Simulation summary

At the DFT (r2SCAN) level, MgSnN2 (110) [I-42d] (6.8 Å film) shows a surface energy σ of 1.80 J/m².
At the HSE12 level, a Ga substitutional on B (Ga_B) (site 1 of 2) in InAl3B2As6 [P1] (1 in 8) shows a computed maximum gap around the Fermi energy of 0.926 eV and a computed ε(lowest unoccupied) − ε(highest occupied) of 0.926 eV.
At the r²SCAN+SOC level, CaIrSn3 (100) [I4mm] (9.5 Å film) shows a surface energy σ of 0.65 J/m².
According to DFT (r2SCAN), rhombohedral Bi [R-3m] has a mean atomic volume of 36.8 A^3/atom. Experiment gives it a volume of 35.38 Å³/atom (diffraction).
According to hybrid DFT (HSE06), PdGaO2 (11-20) [R-3m] (7.3 Å film) (remark: doubtful: it includes the strain energy of another functional's geometry) has a surface energy σ of 1.22 J/m².
At the TM level, the (110) surface of YZrN2 [P4/mmm] (9.4 Å film) shows a density of states N(E) averaged over approximately EF ± 0.2 eV of 0.187 states/eV per atom.
According to hybrid DFT (HSE06), Cs2AgAuCl6 [I4/mmm] has a computed smallest valence-to-conduction band gap at the same k-point of 1.854 eV.
According to DFT (r2SCAN), B substituting for Si in SnGe3Si2N8 [R-3m] (1 in 4) has an energy of substitution of 3.53 eV.
According to DFT (r2SCAN), a neutral O vacancy defect (v_O) in Ti3IrO [I4/mcm] (30-atom cell, from the pure elements) has a ΔEf of 6.02 eV.
At the DFT (r2SCAN) level, Sc4Pd2CuGa [R-3m] shows an a-axis length of 4.660 angstrom and a c-axis lattice parameter of 22.87 angstrom.
According to rVV10, a neutral In vacancy defect (v_In) in ordered In0.5Al0.5I2 [P21/m] (24-atom cell) has a total spin moment per cell of 1 μ_B and a largest single-site spin moment (m_max) of 0.257 μ_B.
At the DFT (PBEsol) level, RuIn2 [P4/mmm] shows a density of states N(E) averaged over approximately EF ± 0.4 eV of 0.475 states/eV per atom.
At the DFT (r2SCAN) level, an Ag substitutional on Ni (Ag_Ni) (14-fold site) in ScNi5Al4 [P4/mmm] (1 in 20) shows a density of states N(E) averaged over approximately EF ± 0.4 eV of 0.468 states/eV per atom.
At the HSE03 level, the (11-20) surface of BaAu3Si [R3m] (6.8 Å film) (remark: doubtful: the cells may differ in a second way, such as a distortion that only some of them made, so their differences needn't come from the stated change) shows a density of states N(E) averaged over approximately EF ± 0.2 eV of 0.614 states/eV per atom.
According to BEEF-vdW, the (311) surface of Pt [Fm-3m] (4.7 Å film) has a surface energy σ of 1.75 J/m². Experiment gives Pt (Fm-3m) a mean surface energy of 2.28 J/m² (polycrystal).
According to hybrid DFT (HSE06), Nb3Rh (110) [Fm-3m] (4.5 Å film) has a density of states N(E) averaged over approximately EF ± 0.2 eV of 0.576 states/eV per atom.
According to PET-OMat-S (machine-learned potential), Zr6AlAs2 [P-62m] has a lowest zone-center optical phonon frequency (negative if imaginary) of 80.52 1/cm.
According to DFT (r2SCAN), a Zn substitutional on Co (Zn_Co) in Mn6IrCo [P-6m2] (1 in 6) has an a-axis length of 5.049 angstrom, a c-axis lattice parameter of 3.966 angstrom, a mean dopant–neighbour distance over the 12 closest atoms of 2.556 angstrom and a volume change per atom of 0.604 %.
At the SevenNet-0 (machine-learned potential) level, La2LuScO6 [P-6m2] shows a formation enthalpy of -3.56 eV per atom.
According to DFT (r2SCAN), VCo7 [Fm-3m] (remark: doubtful) has an a-axis length of 7.065 angstrom.
At the evGW@r²SCAN level, Cd4Se3Te [Pm] shows a computed maximum gap around the Fermi energy of 1.169 eV and a computed ε(lowest unoccupied) − ε(highest occupied) of 1.169 eV.
According to DFT (r2SCAN), a K substitutional on W (K_W) (5-fold site) in triclinic La2W2O9 (1 in 4) has a total spin moment per cell of 5 μ_B and a largest single-site spin moment (m_max) of 1.084 μ_B.
According to DFT (r2SCAN), In2SbTe (110) [P4/mmm] (12.2 Å film) has a surface energy σ of 0.27 J/m².
At the DFT (PBEsol) level, a neutral N vacancy defect (v_N) (site 1 of 4) in Zr4NbCN4 [R3m] (30-atom cell) (remark: doubtful: it relaxed to a cell whose proportions differ from the given one's by over 8%) shows a density of states N(E) averaged over approximately EF ± 0.4 eV of 0.343 states/eV per atom.
At the hybrid DFT (HSE06) level, Ti4NO (110) [I41md] (12.3 Å film) (remark: doubtful: it includes the strain energy of another functional's geometry) shows a surface energy σ of 2.87 J/m².
According to SevenNet-l3i5+D3(BJ) (machine-learned potential), SnPtO4 [C2/m] has a formation enthalpy of -0.99 eV per atom.
At the DFT (r2SCAN) level, Re substituting for Al (site 2 of 3) in WAl5 [P6322] (10% Re) shows a density of states N(E) averaged over approximately EF ± 0.4 eV of 0.336 states/eV per atom.
At the r²SCAN+SOC level, BaSr2Zn [P4mm] shows a density of states N(E) averaged over approximately EF ± 0.4 eV of 0.998 states/eV per atom.
At the PET-OMat-S (machine-learned potential) level, Ti2WGe2 [P4/mbm] shows a lowest zone-center optical phonon frequency (negative if imaginary) of 86.48 1/cm.
According to DFT (r2SCAN), a neutral La vacancy defect (v_La) in CsLaCdTe3 [Cmcm] (36-atom cell) has a mean outward relaxation of the nearest neighbours around the defect of -0.386 angstrom and a displacement d_max of the most displaced host atom of 0.778 angstrom.
At the DFT (PBEsol) level, Pd10Au2In3Bi [Pmmm] shows a formation enthalpy of -0.40 eV per atom.
At the hybrid DFT (HSE06) level, a (100) slab of RuZn3 (about 7 Å thick, with Ag for the outermost Zn) (remark: doubtful) shows a vacuum work function of 4.35 eV.